Computed values

With r2SCAN, we obtain for OsSi in Pm-3m a net magnetic moment μ of 0.00 μ_B/atom.
Calculations on CuFe₅O₈ in R3̄m with r2SCAN+U yield a net magnetic moment μ of 0.36 μ_B/atom. As measured, Cu0.5Fe2.5O4 (alloy, Fd-3m) has a saturation moment per atom of 0.7143 μB (10 K, saturation magnetization).
Calculations on MnTcBr4Cl2 in C2 with r2SCAN+U yield a net magnetic moment μ of 0.00 μ_B/atom.
Calculations on InI in Pm-3m with HSEsol yield a net magnetic moment μ of 0.00 μ_B/atom.
Calculations on Cs₂Al₂SiAs₄ in P4₂/mcm with r2SCAN+rVV10 yield a net magnetic moment μ of 0.00 μ_B/atom.
Calculations on (SOCl₂)₂(Cl₂) in C2/m with r2SCAN+D4 yield a net magnetic moment μ of 0.00 μ_B/atom.
With r2SCAN+D4, we obtain for CuSe₂Br in P2₁/c a net magnetic moment μ of 0.00 μ_B/atom.
With r2SCAN, we obtain for Lu₂ReO₅ in C2/m a net magnetic moment μ of 0.00 μ_B/atom.
Calculations on CoTcCl₆ in R3̄ with r2SCAN+U yield a net magnetic moment μ of 0.00 μ_B/atom.
Calculations on NdRh₆TlB₂ in Fm3̄m with r2SCAN (remark: 4f moments left out; the magnetic order is undecided) yield a net magnetic moment μ of 0.12 μ_B/atom.
Calculations on SrScCl5 in I4/mmm with r2SCAN yield a net magnetic moment μ of 0.00 μ_B/atom.
Calculations on Co2GaAl4 in C2/m with r2SCAN yield a net magnetic moment μ of 0.11 μ_B/atom.
With r2SCAN, we obtain for K₂Be₂Ir₂O₉ in P3̄m1 a net magnetic moment μ of 0.00 μ_B/atom.
Calculations on Cs2HgGeTe4 in I-42m with HSEsol yield a net magnetic moment μ of 0.00 μ_B/atom.
With r2SCANh, we obtain for perovskite YScO₃ a net magnetic moment μ of 0.00 μ_B/atom.
Calculations on quartz-type BAsO₄ in P3₁21 with PBE yield a net magnetic moment μ of 0.00 μ_B/atom.
With HSEsol, we obtain for Rb₃As₇ in R3m a net magnetic moment μ of 0.00 μ_B/atom.
With r2SCANh, we obtain for CaZn₂N₂ in P3̄m1 a net magnetic moment μ of 0.00 μ_B/atom.
Calculations on La₆Y₃Ni in Cmcm with PBE yield a net magnetic moment μ of 0.00 μ_B/atom.
With r2SCAN, we obtain for V₅Ge₃C in P6₃/mcm a net magnetic moment μ of 0.00 μ_B/atom.
With r2SCAN+rVV10, we obtain for germanane (GeH) in P3̄m1 a net magnetic moment μ of 0.00 μ_B/atom.
Calculations on CaNi2Si in P63/mmc with PBE yield a net magnetic moment μ of 0.00 μ_B/atom.
Calculations on Li2CuO2 in Immm with HSE06+D3 yield a net magnetic moment μ of 0.00 μ_B/atom. As measured, it has a saturation moment per atom of 0.198 μB (single crystal, in a saturating field, 1.45 K, pulsed-field magnetization to 60 T).
With r2SCAN+U, we obtain for MgCoMnF₆ in Cmmm a net magnetic moment μ of 0.56 μ_B/atom.
With PBE, we obtain for RbGeF₃ in R3m a net magnetic moment μ of 0.00 μ_B/atom.
Calculations on CoMn₂O₄ in Cmcm with r2SCAN+U yield a net magnetic moment μ of 0.71 μ_B/atom. As measured, CoMn2O4 (spinel) has a saturation moment per atom of 0.014 μB (4 K).
Calculations on NiFeO3(OH) in Pc with r2SCAN+rVV10 yield a net magnetic moment μ of 0.00 μ_B/atom.
Calculations on Rh2HfSn in Fm-3m with r2SCAN yield a net magnetic moment μ of 0.00 μ_B/atom.
Calculations on TiFeH₆ in F4̄3m with PBE yield a net magnetic moment μ of 0.00 μ_B/atom.
With r2SCAN, we obtain for Th2GeO6 in C2/c a net magnetic moment μ of 0.00 μ_B/atom.
With r2SCAN+rVV10, we obtain for Tl2PtSe2 in Pbam a net magnetic moment μ of 0.00 μ_B/atom.
With PBE, we obtain for Cs2CaAuBi in P4/nmm a net magnetic moment μ of 0.00 μ_B/atom.